{"formula": "K2AgSbO4", "sg": "I-4", "xc": "r²SCAN+D3(BJ)", "volume [Å³ per atom]": 17.8}
{"formula": "Ga4AlN4Sb", "sg": "R3m", "xc": "PET-OMAD-S (machine-learned potential)", "elastic constant C11 [GPa]": 233.2, "elastic constant C12 [GPa]": 102.8, "elastic constant C13 [GPa]": 32.20, "elastic constant C33 [GPa]": 142.7, "elastic constant C44 [GPa]": -52.30}
{"formula": "ZnHfN2", "sg": "I41/amd", "xc": "PBEsol", "density [g/cm³]": 10.15, "mean distance to the nearest neighbour [Å]": 2.175, "lattice constant a [Å]": 4.336, "lattice constant c [Å]": 9.465, "mean distance from the Zn site to its 6 nearest neighbours [Å]": 2.298}
{"formula": "Li3Tl", "sg": "Fm-3m", "case": "at 1.5 GPa", "xc": "PBEsol", "lowest optical phonon at the zone centre (negative if imaginary) [cm⁻¹]": 202.7}
{"formula": "VCo3Al2", "sg": "P4/mmm, tetragonal", "xc": "PET-OMat-S (machine-learned potential)", "highest zone-centre vibration of the computed cell [cm⁻¹]": 367.9}
{"formula": "GaSi2HS", "sg": "P3m1, trigonal", "xc": "rev-vdW-DF2", "computed smallest direct gap [eV]": 1.016}
{"formula": "WTi2C2Si", "sg": "P63/mmc", "xc": "HSE06", "computed band gap [eV]": 0.00}
{"formula": "CuSiSO2", "sg": "Pmc21", "xc": "HSE06+D3(BJ)", "magnetic moment [μB per atom]": 0.20}
{"formula": "TiNi2P2", "sg": "P-3m1, trigonal", "xc": "PBEsol", "elastic constant C44 [GPa]": 76.98, "Drude plasma energy (mean over directions) [eV]": 5.187, "Drude plasma energy (in the basal plane) [eV]": 4.981, "Drude plasma energy (along c) [eV]": 5.577, "resistivity times mean free path, ρλ (mean over directions) [10⁻¹⁶ Ω m²]": 7.585, "resistivity times mean free path, ρλ (in the basal plane) [10⁻¹⁶ Ω m²]": 8.017}
{"formula": "BP (boron monophosphide)", "sg": "R-3m, rhombohedral", "xc": "r2SCAN", "remark": "without LO-TO splitting", "highest zone-center phonon [cm⁻¹]": 844, "experimental value": "BP (zinc blende, F-43m): highest zone-centre phonon = 794 cm⁻¹ (300 K, Raman scattering)"}
{"formula": "ordered In0.5Al0.5P", "sg": "I-42d, tetragonal", "case": "+3% biaxial strain in the (001) plane", "xc": "LDA", "computed smallest direct gap [eV]": 1.223, "experimental value": "In0.5Al0.5P (alloy, F-43m): smallest direct gap = 2.69 eV (film, 5 K)"}
{"formula": "Cs2CaBr2I2", "sg": "I4/mmm, tetragonal", "xc": "PBEsol", "electron effective mass [electron masses]": 0.43}
{"formula": "AuPt", "sg": "Pmmn, orthorhombic", "xc": "HSE12s", "computed band gap [eV]": 0.00, "experimental value": "Au0.5Pt0.5 (alloy): band gap = 0 eV (metallic, no gap)"}
{"formula": "LaPtBi2", "sg": "P4/nmm, tetragonal", "xc": "HSE06", "lowest optical phonon at the zone centre (negative if imaginary) [cm⁻¹]": -44.18}
{"formula": "ScTlS2", "sg": "R-3m, rhombohedral", "xc": "PBEsol", "computed smallest direct gap [eV]": 1.423}
{"formula": "KIn3Br4", "sg": "Cmmm, orthorhombic", "xc": "PBEsol", "formation energy [eV per atom]": -0.97}
{"formula": "Mg4NiTl", "sg": "I422, tetragonal", "xc": "HSE06", "computed band gap [eV]": 0.00}
{"formula": "MgCd2SeSTe", "sg": "Cm", "xc": "r2SCAN", "highest zone-centre vibration of the computed cell [cm⁻¹]": 332.1, "energy of mixing from MgCd2S2Te and MgCd2Se2Te in the Imm2 structure [meV/atom]": 1.233}
{"formula": "Ga2AlPTe3", "sg": "Cm, monoclinic", "xc": "PET-OMAD-S (machine-learned potential)", "formation energy [eV per atom]": -0.32}
{"formula": "La3YO", "sg": "Pm-3m, cubic", "case": "on the lattice of La3InO", "xc": "HSE06", "computed band gap [eV]": 0.00}
{"formula": "MoRh2Zn", "sg": "P4/mmm, tetragonal", "xc": "PET-MAD-S 1.6 (machine-learned potential)", "remark": "without LO-TO splitting", "highest zone-center phonon [cm⁻¹]": 229}
{"formula": "ZrPd3Au2", "sg": "Cmmm", "xc": "r2SCAN", "formation energy [eV per atom]": -0.59}
{"formula": "Al5As3Bi2", "sg": "R3m", "xc": "HSE06", "computed band gap [eV]": 0.54}
{"formula": "ordered Sr1.5Ca0.5Pt3Cu", "sg": "R3m, rhombohedral", "xc": "PBEsol", "volume [Å³ per atom]": 18.6}